DFT results

MoSO₄ [Cmmm]
functional: PET-OMat-S (machine-learned potential)
remark: doubtful: it relaxed to a cell whose proportions differ from the given one's by over 8%
volume: 11.0 Å³ per atom

In₃PAs₂ [P3m1], +3% biaxial strain in the (0001) plane
functional: PBE
volume: 29.6 Å³ per atom

beta-quartz GeO2 [P6222], at 6 GPa
functional: CHGNet 0.3.0+D3(BJ) (machine-learned potential)
volume: 15.5 Å³ per atom
observed: GeO2 (P42/mnm) at ambient pressure: volume = 9.26 Å³/atom (diffraction)

SnZnAsSb [R3m], -1% uniaxial strain along [1-100]
functional: PBEsol
volume: 27.6 Å³ per atom